{"compound": "Au4Se4Br3Cl", "space_group": "P1", "method": "r2SCAN", "lattice parameter a [Å]": 6.094, "lattice constant b [Å]": 7.451, "unit cell dimension c [Å]": 8.048, "ρ [g/cm3]": 6.631, "mean nearest-neighbor separation [Å]": 2.408}
{"compound": "TaNbW2C3", "space_group": "R3m", "method": "r2SCAN", "lattice parameter a [Å]": 3.078, "unit cell dimension c [Å]": 30.18, "ρ [g/cm3]": 13.62, "mean nearest-neighbor separation [Å]": 2.157}
{"compound": "Nb4VCrC2N4", "space_group": "Cm", "system": "+1.5% biaxial strain in the (100) plane", "method": "r2SCAN", "lattice parameter a [Å]": 5.797, "lattice constant b [Å]": 5.671, "unit cell dimension c [Å]": 7.781, "ρ [g/cm3]": 7.345, "mean nearest-neighbor separation [Å]": 2.175, "shortest Cr–neighbor distance in the first coordination shell [Å]": 2.109}
{"compound": "ZrHfS2Te2", "space_group": "P-3m1", "method": "r2SCAN+rVV10", "lattice parameter a [Å]": 3.794, "unit cell dimension c [Å]": 12.73, "ρ [g/cm3]": 6.166, "mean nearest-neighbor separation [Å]": 2.724, "shortest Hf–neighbor distance in the first coordination shell [Å]": 2.852, "largest Hf–ligand distance in the first coordination shell [Å]": 2.852}
{"compound": "KRbS5", "space_group": "Cm", "system": "pressurized to 3 GPa", "method": "r2SCAN", "lattice parameter a [Å]": 8.319, "lattice constant b [Å]": 8.457, "unit cell dimension c [Å]": 6.297, "ρ [g/cm3]": 2.656, "mean nearest-neighbor separation [Å]": 2.352, "shortest Rb–neighbor distance in the first coordination shell [Å]": 3.190}
{"compound": "Be", "space_group": "P63/mmc", "method": "r2SCAN", "lattice parameter a [Å]": 2.266, "unit cell dimension c [Å]": 3.558, "ρ [g/cm3]": 1.892, "mean nearest-neighbor separation [Å]": 2.208, "shortest Be–neighbor distance in the first coordination shell [Å]": 2.208, "largest Be–ligand distance in the first coordination shell [Å]": 2.266, "experimental value": "a = 2.28, c = 3.57 Å (hexagonal close packing), density 1848 kg/m³ (standard conditions)"}
{"compound": "Al3PAs2", "space_group": "I-4m2", "system": "under biaxial strain of -0.8% in the (110) plane", "method": "r2SCAN", "lattice parameter a [Å]": 3.966, "unit cell dimension c [Å]": 16.67, "ρ [g/cm3]": 3.315, "mean nearest-neighbor separation [Å]": 2.412, "shortest Al–neighbor distance in the first coordination shell [Å]": 2.385, "largest Al–ligand distance in the first coordination shell [Å]": 2.440}
{"compound": "GaPtNiCa2", "space_group": "Imm2", "system": "pressurized to 6 GPa", "method": "r2SCAN", "lattice parameter a [Å]": 4.069, "lattice constant b [Å]": 8.611, "unit cell dimension c [Å]": 5.361, "ρ [g/cm3]": 7.137, "mean nearest-neighbor separation [Å]": 2.627, "shortest Ca–neighbor distance in the first coordination shell [Å]": 2.913}
{"compound": "Ag2MgSiTe4", "space_group": "I-42m", "method": "r2SCAN", "lattice parameter a [Å]": 6.293, "unit cell dimension c [Å]": 12.65, "ρ [g/cm3]": 5.160, "mean nearest-neighbor separation [Å]": 2.637}
{"compound": "AlB4N5", "space_group": "I-4m2", "system": "uniaxial strain ε = +2% along [110]", "method": "r2SCAN", "lattice parameter a [Å]": 2.666, "unit cell dimension c [Å]": 19.09, "ρ [g/cm3]": 3.433, "mean nearest-neighbor separation [Å]": 1.620, "shortest N–neighbor distance in the first coordination shell [Å]": 1.597, "largest N–ligand distance in the first coordination shell [Å]": 1.605}
{"compound": "hexagonal Ga2S3", "system": "under biaxial strain of +1% in the (11-20) plane", "method": "PBEsol", "lattice parameter a [Å]": 6.446, "unit cell dimension c [Å]": 18.20, "ρ [g/cm3]": 3.613, "perpendicular strain ε⊥ along the (11-20) normal [%]": -0.547, "experimental value": "unstrained Ga2S3 (P61): a = 6.385, c = 18.04 Å (diffraction structure determination); unstrained Ga2S3 (hexagonal): density 3.7 g/cm³"}
{"compound": "Pd2B", "space_group": "Pnnm", "system": "under biaxial strain of -2.4% in the (100) plane", "method": "r2SCAN", "lattice parameter a [Å]": 4.876, "lattice constant b [Å]": 5.012, "unit cell dimension c [Å]": 3.071, "ρ [g/cm3]": 9.898, "mean nearest-neighbor separation [Å]": 2.095, "shortest Pd–neighbor distance in the first coordination shell [Å]": 2.095, "experimental value": "Pd2B (Pnnm): a = 4.692, b = 5.127, c = 3.11 Å (diffraction, on the paper's own axes); unstrained Pd2B (orthorhombic, Pnnm): density 9.93 g/cm³ (theoretical density)"}